Simulation summary

- RbTaMoSeS<sub>3</sub> [Pmm2]: r2SCAN+rVV10 theoretical VBM–CBM gap 0.8 eV
- Sc<sub>3</sub>RuBr<sub>4</sub> [I4/m]: r2SCAN+rVV10 (remark: the magnetic order is undecided) maximum local magnetic moment 0.08 Bohr magnetons, magnetisation μ<sub>0M</sub> 0.01 T, absolute spin polarisation at the Fermi level 13 %
- Ca<sub>3</sub>NiP<sub>2</sub> [Pnma]: r2SCAN+rVV10 theoretical VBM–CBM gap 0.0 eV
- Hf3C2Te2 [R-3m]: r2SCAN+D4 density 10.33 g/cc, energy relative to competing phases 106 meV/atom, total density of states (TDOS) at E<sub>F</sub> 0.42 per eV per atom
- Li3Ag14GaBr18 [P31m]: DD-RSH-CAM with spin-orbit coupling theoretical VBM–CBM gap 3.0 eV
- barium trititanate [P-1]: r²SCAN density 4.73 g/cc, cohesive energy of the solid 6.62 eV per atom [experiment: BaTi3O7 (phase not stated): density 4.7 g/cm³ (pycnometric)]
- RhPdCu<sub>2</sub>ZnAl<sub>3</sub> [P4mm]: r²SCAN compression modulus 161 GPa
- La<sub>3</sub>Bi<sub>5</sub>O<sub>12</sub> [I-43m]: r2SCAN+U density 7.50 g/cc, energy relative to competing phases -37 meV/atom
- (0 0 1)-oriented MgB<sub>2</sub>C surface [Cmcm]: r²SCAN surface energy σ 1.5 J m-2
- CsYCdS<sub>3</sub> [Cmcm], phosphorus substitutional on sulfur: the study of a defect (r2SCAN+rVV10, against HSE06's band edges) mid-gap defect formation energy in the most favourable chemical-potential limit 1.36 eV
- ordered Hf<sub>0.5</sub>Zr<sub>0.5</sub>O<sub>2</sub> [P2<sub>1</sub>/c]: r²SCAN V/N 11 Å3/atom
- CuAlI<sub>4</sub> [I-4], temperature: 500, phases: crystal: r²SCAN DFT-MD volume of the crystalline solid at 500 K 40.64 Å3/atom
- β-gallium(II) selenide [P6<sub>3</sub>/mmc]: HSE06 theoretical VBM–CBM gap 1.8 eV [experiment: band gap 2.0 eV]
- Zn3Ge2Se4S3 [C2221], (510) surface: r²SCAN surface energy σ 0.5 J m-2
- Pd<sub>5</sub>Sn<sub>8</sub> [Pm-3m]: r²SCAN magnetization M 0.0 μB per atom
- SrYAl<sub>3</sub>O<sub>7</sub> [Cmm2], site: Sr: an estimate of Ce³⁺'s light (r2SCAN+U ΔSCF and a learned potential's force constants) estimated ΔE<sub>Stokes</sub>(Ce³⁺) 0.28 eV, estimated PL linewidth of each Ce(III) doublet component at T = 300 K 217 meV